DFT results

When TbPtAs (space group #216) is calculated with PBEsol, the net moment is 2.0 μB/atom.
We ran r²SCAN on NaCl-type GaTe and found that its volume is 25 Å³/atom. In the lab, GaTe (C2/m) shows a volume of 29.94 Å³/atom (diffraction).
We ran HSE06 on Ag5Cu3 (space group P2/m) and found that its density of states within about 0.2 eV of the Fermi level is 0.240 states/eV per atom.
When Sc4ZrZn5 (space group P4/mmm) is calculated with PET-OMAD-S (machine-learned potential), the volume is 18 Å³/atom.
We ran PBEsol on vacancy-ordered double perovskite Cs₂TeBr₆ (space group #225) (+1.5% strain applied along the [001] axis) (remark: doubtful) and found that its hole mass (harmonic mean over directions) is 1.436 m_e.
We ran r2SCAN0 on Ca₄Mg₄Si₃Ge (space group #107) (+1.5% equibiaxial strain in (001), other strain components zero) and found that its calculated band gap is 1.3 eV.
We ran PBEsol on rocksalt HgTe (space group #225) (at p = 2 GPa) and found that its volume is 26 Å³/atom. In the lab, HgTe (F-43m) at ambient pressure shows a volume of 34.01 Å³/atom (diffraction).
We ran vdW-DF2 on Rb3CrO8 (space group I-42m) (remark: doubtful) and found that its hole mass (harmonic mean over directions) is 5.101 m_e.
When LuScC₃N₆ (space group #146) is calculated with WC, the calculated smallest direct gap is 3.190 eV.
When C₂Cl₁₆Si₆ (space group #2) (at p = 1.5 GPa) is calculated with HSE06+D3, the lattice constant a is 8.317 Å, the lattice constant b is 8.723 Å, the lattice constant c is 8.872 Å, the density is 2.291 g/cm³, the mean distance to the nearest neighbour is 1.978 Å and the shortest distance from Si to its first shell of neighbours is 1.895 Å.
When BaLaCoRuO6 (space group I-4) is calculated with r²SCAN, the energy of formation is -2.3 eV/atom.
When TeO2 (space group C2/c) (+1.5% shear strain between [100] and [010]) is calculated with r2SCAN+rVV10, the hole mass (harmonic mean over directions) is 0.963 m_e, the energy relative to the unstrained cell is 0.199 meV/atom and the shear stress is 0.271 GPa.
We ran PBEsol on BaAgAlF₆ (space group #149) and found that its elastic Debye temperature is 243.1 K.
When Sb4MnSe8 (space group R-3m) is calculated with PBEsol, the volume is 25 Å³/atom.
When ScPt₆Zn (space group #123) is calculated with r²SCAN, the volume is 15 Å³/atom.
We ran MACE-MPA-0 (machine-learned potential) on MgNi₂Ga (space group #131) and found that its energy of formation is -0.3 eV/atom.
When Pb4MgSeTe4 (space group I4/mmm) is calculated with PBEsol, the mean electron mass is 0.16 m_e.
We ran r²SCAN on Mn3Pt4Cu (space group P4/mmm) (remark: not the ground state; doubtful: it relaxed to a cell whose proportions differ from the given one's by over 8%; without LO-TO splitting) and found that its top optical phonon is 259 cm-1.
When GeH₃Cl (space group #36) (at p = 4 GPa) is calculated with r2SCAN+D3(BJ)-ATM, the calculated smallest direct gap is 5.170 eV.
When In₂GaAlAs₄ (space group #121) is calculated with r²SCAN, the lattice constant a is 5.875 Å, the lattice constant c is 11.83 Å, the density is 5.094 g/cm³ and the mean distance to the nearest neighbour is 2.515 Å.
We ran PBEsol on Nb₇Ni (space group #229) and found that its volume is 17 Å³/atom.
When MoRh₆Sn (space group #123) (biaxial ε∥ = -1%, (001) plane) is calculated with r²SCAN, the strain normal to the (001) plane is 1.000 %.
We ran vdW-DF3-opt1 on Ta₃Co₂ (space group #139) and found that its density of states within about 0.2 eV of the Fermi level is 1.143 states/eV per atom.
When Fe3N2 (space group I4/mmm) (spins ferromagnetic) is calculated with r²SCAN, the volume is 10 Å³/atom.
When δ-GaSe (space group P63mc) (+1.5% shear strain between [1-100] and [11-20]) is calculated with HSE06+D3(BJ), the calculated band gap is 1.8 eV. Measurements on GaSe (P63mc) find a band gap of 3.5 eV (film, 1 layer, 77 K, scanning tunnelling spectroscopy).
When TlPbI₂Br (space group #47) (at p = 1.5 GPa) is calculated with r²SCAN, the hole mass (harmonic mean over directions) is 0.312 m_e.
We ran PBEsol on a 2D form of BiSb₃SeTe₅ (+1% in-plane uniaxial strain perpendicular to the shortest lattice vector) and found that its calculated smallest direct gap is 0.997 eV.
We ran SG4 on SnO2 (space group Pbca) and found that its elastic Debye temperature is 470.8 K. As measured, SnO2 (rutile, P42/mnm) has a Debye temperature of 563 K.
We ran HSE06+D3 on C₈H₂₀Cu₂I₂N₄S₄ (space group #2) and found that its calculated smallest direct gap is 3.326 eV.
When Pb2Ti4O9F2 (space group C2/m) (-2% biaxial strain in the (010) plane) is calculated with optB88-vdW, the mean electron mass is 1.71 m_e.
We ran LDA on CoNi₃Cu₄ (space group #35) (remark: doubtful: it includes the strain energy of another functional's geometry) and found that its energy of formation is 0.1 eV/atom.
We ran evGW0@r2SCAN on Bi₃GaS₃Te₃ (space group #6) and found that its calculated band gap is 1.1 eV.